yttrium bismuth oxide (Y2BiO2) in I4/mmm, tetragonal, +0.75% biaxial strain in the (001) plane / LDA / volume per atom: 19 Å3/atom
cubic GeTe in Fm-3m, cubic / PBEsol / Hill-averaged shear modulus GH: 46.21 GPa / VRH Young's modulus: 108.8 GPa / C11: 174.9 GPa / C12: -2.97 GPa / C44: 28.86 GPa [observed: GeTe (R3m): shear modulus 23.4 GPa (ultrasonic pulse-echo time of flight), Young's modulus 50.9 GPa (resonant ultrasound spectroscopy at room temperature)]
Ga4P2AsSb in Cm, monoclinic / PBEsol / formation energy: -0.3 eV per atom
D022 TaAl3 in I4/mmm / MACE-MPA-0 (machine-learned potential) (remark: without LO-TO splitting) / maximum zone-center phonon frequency (no LO-TO splitting): 366 cm-1
Pd4Ni3 intermetallic in R-3m, rhombohedral, +3% biaxial strain in the (0001) plane / PBE / magnetic moment: 0.5 μB per atom
ScSi2TaO8 in I-4m2, +1.5% biaxial strain in the (110) plane, other dimensions held / PBEsol (remark: doubtful) / hole eff. mass (directional harmonic avg.): 2.525 mₑ
InGa3As3Bi in Amm2, orthorhombic, at 3 GPa / SevenNet-0 (machine-learned potential) / volume per atom: 26 Å3/atom
B2 RuAl in Pm-3m, +2.4% uniaxial strain along [110], other dimensions held / PBE / N(E) within ~0.2 eV of EF: 0.830 states/eV per atom / mean Fermi velocity ⟨vF⟩: 5.317 10⁵ m/s / strain energy Es: 8.342 meV per atom / uniaxial stress (+ tensile, − compressive): 7.893 GPa
W3MoSSe7 in P3m1, trigonal / LDA / hole eff. mass (directional harmonic avg.): 0.984 mₑ
barium strontium titanium oxide (BaSrTi2O6) in Amm2, orthorhombic, +1.5% biaxial strain in the (001) plane / PBE (remark: doubtful) / hole eff. mass (directional harmonic avg.): 1.183 mₑ
gallium aluminum nitride (GaAlN2) in P3m1, trigonal, P3m1 order with 17% unlike pairs / rSCAN / calculated band gap: 3.3 eV
rhombohedral Sb, at 1 GPa / LDA+SOC (remark: doubtful) / N(E) within ~0.2 eV of EF: 0.078 states/eV per atom
Sc2SSeTe, 2D form / LAK / CBM effective mass: 1.07 mₑ
Ta2Si4CGe5 in P3m1, trigonal / PBEsol (remark: doubtful: it includes the strain energy of another functional's geometry) / formation energy: 0.4 eV per atom
Li2LuCl5 in I4/m, -0.75% uniaxial strain along [110] / WC / strain energy Es: 0.098 meV per atom / uniaxial stress (+ tensile, − compressive): -0.190 GPa
hafnium titanium sulfide (HfTiS4) in P-4m2, tetragonal, at 4 GPa / PBE / cell parameter a: 4.261 Å / c lattice constant: 6.187 Å / ρ_calc: 5.241 g/cm³ / average nearest-neighbour interatomic distance: 2.466 Å / distance from hafnium to the closest atom in its first coordination shell: 2.496 Å / maximum distance from Hf to its first-shell neighbors: 2.496 Å